DFT results

| Compound | Symmetry | System | Theory | Result | measured |
|---|---|---|---|---|---|
| monoclinic KO3Cl (010) surface | - | 8.4 Å film | PBE+D3 | surface energy γ 0.33 J/m² | - |
| post-perovskite magnesium metagermanate | No. 63 | neutral missing O atom (4-fold site), 30-atom cell | PBEsol+D3(BJ) | calculated maximum bandgap in the neighbourhood of the Fermi energy 2.001 eV; calculated highest occupied to lowest unoccupied eigenvalue gap 2.001 eV | undoped MgGeO3 (Pbca): optical gap 5.68 eV (polycrystal, 295 K, diffuse reflectance) |
| monoclinic ordered Ge0.4Si0.6 (001) surface | No. 12 | 16.0 Å film, hydrogen-capped | LDA | valence band maximum below the vacuum level 4.62 eV | - |
| Fe2Co3Ni3 | P-4m2 | Pd substituting for Ni (next to 4 Co, 4 Fe and 4 Ni), 16.7% Pd | PBE | cell length a 3.613 Å; cell parameter along the c axis 6.995 Å; average distance from the impurity site to the 12 nearest atoms 2.563 Å; change in cell volume per atom 3.120 % | - |